We ran SCAN on Ni2AgSb (space group #225) and found that its calculated electronic band gap is 0.00 eV.

We ran HSE on SrCu2O3 (space group Pmmn) (-0.5% uniaxial strain along [001]) and found that its calculated electronic band gap is 0.00 eV.

When ZnS (zinc sulfide) (space group #156) (biaxial ε∥ = +1%, (10-10) plane) is calculated with PBEsol+U, the calculated electronic band gap is 2.14 eV. In experiments on unstrained ZnS (phase not stated), the band gap is 3.68 eV (300 K).

We ran HSE on AgSn2 (space group I4/mcm) and found that its calculated electronic band gap is 0.00 eV.

We ran HISS on Ag3InCu2Sn2 (space group #38) (keeping the Ag3AuCu2Sn2 lattice) and found that its calculated electronic band gap is 0.00 eV.

We ran HSE on Mg3N2 (magnesium nitride) (space group #167) (+1% strain applied along the [0001] axis) and found that its calculated electronic band gap is 2.30 eV. When unstrained Mg3N2 (Ia-3) is measured, the band gap is 2.8 eV.

We ran HSE on Ni2Sn (space group #59) and found that its calculated electronic band gap is 0.00 eV.

We ran GGA-PBEsol on Sc4B2SbTe (space group #187) and found that its calculated electronic band gap is 0.00 eV.

We ran r²SCAN+D3(BJ)-ATM on Ba2O5I (space group #5) and found that its calculated electronic band gap is 0.00 eV.

We ran HSE03 on Sc2O (space group #129) and found that its calculated electronic band gap is 0.00 eV.

When Ti3Ru (space group #71) (biaxial ε∥ = -2%, (001) plane) is calculated with PBEsol+DMFT, the calculated electronic band gap is 0.00 eV.

We ran HISS on CrFeCoPb (space group #216) and found that its calculated electronic band gap is 0.00 eV.

When MnFe2Co3 (space group P4/mmm) (-2.4% biaxial strain in the (110) plane) is calculated with PBEsol+DMFT, the calculated electronic band gap is 0.00 eV.

We ran GGA-PBEsol on Cu2MnSnTeSe3 (space group #8) and found that its calculated electronic band gap is 0.00 eV.

When VTiGe4 (space group #12) is calculated with HSE, the calculated electronic band gap is 0.00 eV.

We ran r²SCAN on ordered Ge0.25Si0.75C (space group #115) and found that its calculated electronic band gap is 1.73 eV.